Calculated properties

compound, symmetry, measured, theory, average volume per atom [A^3/atom]
ordered InSe₀.₅S₀.₅, #166, -, r2SCAN, 23.8
NaBP2O7, P-1, -, r2SCAN+rVV10, 12.6
KCuHfTeS₂, #63, -, r2SCAN, 25.4
SrGa4O7, C2/c, volume = 14.11 Å³/atom (diffraction), r2SCAN, 14.2
UOBr₄, #87, -, r2SCAN+D4, 31.2
TiNb₂Sn, #131, -, r2SCAN, 18.5
PoTe, #123, -, r2SCAN+rVV10, 34.3
Ca₄SiO₆, #167, -, r2SCAN, 11.9
Cs₃Au₃Se₄, #12, -, r2SCAN+rVV10, 34.8
CsGaI3, P-3m1, -, r2SCAN+rVV10, 43.5
Tl₂Mn₂ThSe₅, #12, -, r2SCAN, 29.2
PaPtSn, F-43m, -, PBEsol, 24.0
potassium hexachloromanganate(IV), #225, volume = 24.92 Å³/atom (diffraction), r2SCAN+rVV10, 24.3
Sr3LaSbTe3, P4/mmm, -, r2SCAN+rVV10, 36.4
Nb₂HTe₄, #160, -, r2SCAN, 24.9
ZrNbN₂, #166, -, r2SCAN, 11.3
A15 Nb₃Ga, -, volume = 17.21 Å³/atom (diffraction), r2SCAN, 17.2
BaPd₂Ge₂, #139, -, PBEsol, 21.2
Hf₂CuSb₃, #115, volume = 22.03 Å³/atom (diffraction), r2SCAN, 21.7
NiHg, #221, NiHg (P4/mmm): volume = 13.98 Å³/atom (diffraction), r2SCAN, 15.1
Fe₂Ge, #57, -, r2SCAN, 12.2
thortveitite-type Mg2As2O7, C2/m, volume = 11.77 Å³/atom (diffraction), r2SCAN, 11.8
V₂BC, #63, -, r2SCAN, 9.1
ordered Mg₀.₅Cd₀.₅In₂Se₄, #216, -, r2SCAN, 26.4